{"formula": "MnP-type IrSi", "sg": "No. 62", "xc": "DFT (r2SCAN)", "G_Hill [GPa]": 99.10, "isotropic Young's modulus in the Voigt–Reuss–Hill (VRH) scheme [GPa]": 260.1, "VRH Poisson's ratio": 0.312, "longitudinal sound velocity vl (polycrystalline) [km/s]": 5.310, "vt (polycrystal) [km/s]": 2.773, "elastic-constant Debye temperature TD [K]": 381.5}
{"formula": "InAl2P2N", "sg": "No. 156", "xc": "hybrid DFT (HSE06)", "CBM effective mass [m0]": 0.15}
{"formula": "Ti3SnO8", "sg": "No. 215", "case": "on the lattice of Zr3SnO8", "xc": "PBEsol+DMFT", "theoretical band gap Eg [eV]": 3.1}
{"formula": "paratellurite (TeO2)", "case": "+2.4% uniaxial strain along [100]", "xc": "HSE12s+SOC", "theoretical direct gap Eg,dir [eV]": 4.213, "experiment": "unstrained TeO2 (alpha-TeO2 (paratellurite), P41212): smallest direct gap 3.79 eV (powder, diffuse reflectance spectroscopy)"}
{"formula": "B1 HfC", "case": "+1% biaxial strain in the (111) plane", "xc": "HISS+SOC", "mean density of states in a window of roughly ±0.2 eV centred on EF [states/eV per atom]": 0.091, "energy relative to the unstrained structure [meV/atom]": 4.506, "average in-plane normal stress (+ tensile, − compressive) [GPa]": 5.781}
{"formula": "RuPtP", "sg": "F-43m", "xc": "DFT-PBEsol", "incompressibility [GPa]": 264}
{"formula": "Na3Ag3SbAs", "sg": "No. 160", "xc": "DFT-PBEsol", "vt (polycrystal) [km/s]": 1.582, "elastic-constant Debye temperature TD [K]": 183.3}
{"formula": "SrCd2Ag3", "sg": "No. 191", "xc": "MACE-MPA-0 (machine-learned potential)", "volume [A^3/atom]": 24}
{"formula": "half-Heusler HfRhBi", "case": "on the lattice of HfRhSb", "xc": "DFT (r2SCAN)", "lowest zone-center optical phonon frequency (negative if imaginary) [cm^-1]": 149.8, "extraordinary minus ordinary refractive index": 0.000}
{"formula": "Pb2SeTe", "sg": "No. 129", "xc": "HISS", "lowest zone-center optical phonon frequency (negative if imaginary) [cm^-1]": -47.40}
{"formula": "Ga2SeTe2", "sg": "No. 44", "case": "+2% biaxial strain in the (001) plane", "xc": "DFT (LDA)", "volume [A^3/atom]": 28}
{"formula": "AgAl2Se3I", "sg": "No. 8", "xc": "hybrid DFT (HSE06)", "CBM effective mass [m0]": 0.21}
{"formula": "Au3In", "sg": "No. 221", "xc": "hybrid DFT (HSE06)", "remark": "doubtful: it includes the strain energy of another functional's geometry", "formation enthalpy [eV/atom]": -0.1}
{"formula": "In3AlSb2As2", "sg": "No. 5", "xc": "hybrid DFT (HSE06)", "theoretical direct gap Eg,dir [eV]": 0.764}
{"formula": "In3Al", "sg": "No. 65", "xc": "optPBE-vdW", "remark": "without LO-TO splitting", "maximum zone-center phonon frequency (no LO-TO splitting) [cm^-1]": 136}
{"formula": "BaScSiF", "sg": "No. 129", "case": "-0.75% biaxial strain in the (100) plane", "xc": "DFT-PBEsol", "energy relative to the unstrained structure [meV/atom]": 0.734, "average in-plane normal stress (+ tensile, − compressive) [GPa]": -0.653}
{"formula": "Hg3S2Se", "sg": "No. 71", "case": "on the lattice of Cd3S2Se", "xc": "hybrid DFT (HSE06)", "theoretical band gap Eg [eV]": 0.0}
{"formula": "Ti2TaNbCu8", "sg": "No. 12", "case": "+2% biaxial strain in the (010) plane", "xc": "HISS", "mean density of states in a window of roughly ±0.4 eV centred on EF [states/eV per atom]": 0.298, "energy relative to the unstrained structure [meV/atom]": 11.16, "average in-plane normal stress (+ tensile, − compressive) [GPa]": 6.429}
{"formula": "Ga2AlAs3", "sg": "No. 36", "xc": "BEEF-vdW", "formation enthalpy [eV/atom]": -0.4}
{"formula": "GeSi3C6", "sg": "Cm", "xc": "GFN1-xTB (tight binding)", "remark": "doubtful: it relaxed to a cell whose proportions differ from the given one's by over 8%", "volume [A^3/atom]": 11}
{"formula": "TaPd5", "sg": "Cmmm", "case": "+0.8% biaxial strain in the (010) plane", "xc": "DFT (r2SCAN)", "mean density of states in a window of roughly ±0.2 eV centred on EF [states/eV per atom]": 0.485, "energy relative to the unstrained structure [meV/atom]": 1.434, "average in-plane normal stress (+ tensile, − compressive) [GPa]": 1.933}
{"formula": "ZrRu4Al3", "sg": "No. 123", "xc": "DFT-PBEsol", "room-temperature resistivity [μΩ cm]": 15}
{"formula": "BaSr2NiO4", "sg": "No. 15", "xc": "DFT (r2SCAN)", "formation enthalpy [eV/atom]": -2.4}
{"formula": "HfSn2S5Se", "sg": "Cm", "xc": "DFT (r2SCAN)", "remark": "doubtful", "reciprocal of the direction-averaged inverse hole effective mass [m0]": 0.402}
{"formula": "Li2MgBr3Cl", "sg": "No. 38", "xc": "hybrid DFT (HSE06)", "theoretical band gap Eg [eV]": 5.9}
{"formula": "In2Ga2AlAs5", "sg": "No. 119", "xc": "DFT (r2SCAN)", "theoretical direct gap Eg,dir [eV]": 0.742}
{"formula": "K2Ca2PAs", "sg": "No. 99", "xc": "hybrid DFT (HSE06)", "theoretical band gap Eg [eV]": 2.3}
{"formula": "Hf2CuB2", "sg": "No. 65", "xc": "PET-OMAD-S (machine-learned potential)", "formation enthalpy [eV/atom]": -0.7}
{"formula": "NaSrSb", "sg": "F-43m", "xc": "PET-OMAD-S (machine-learned potential)", "G_Hill [GPa]": 10.30, "isotropic Young's modulus in the Voigt–Reuss–Hill (VRH) scheme [GPa]": 26.79, "single-crystal elastic constant C11 [GPa]": 38.25, "single-crystal elastic constant C12 [GPa]": 14.46, "single-crystal elastic constant C44 [GPa]": 9.35, "VRH Poisson's ratio": 0.301}
{"formula": "ZnSiN2", "sg": "No. 160", "xc": "PET-OMat-S (machine-learned potential)", "single-crystal elastic constant C44 [GPa]": 77.27, "VRH Poisson's ratio": 0.263, "longitudinal sound velocity vl (polycrystalline) [km/s]": 7.766, "vt (polycrystal) [km/s]": 4.407, "elastic-constant Debye temperature TD [K]": 660.8}
{"formula": "RuPt", "sg": "Pmma", "xc": "PET-OMat-S (machine-learned potential)", "formation enthalpy [eV/atom]": 0.1}
{"formula": "CoAl2Si", "sg": "No. 194", "xc": "DFT (r2SCAN)", "volume [A^3/atom]": 13}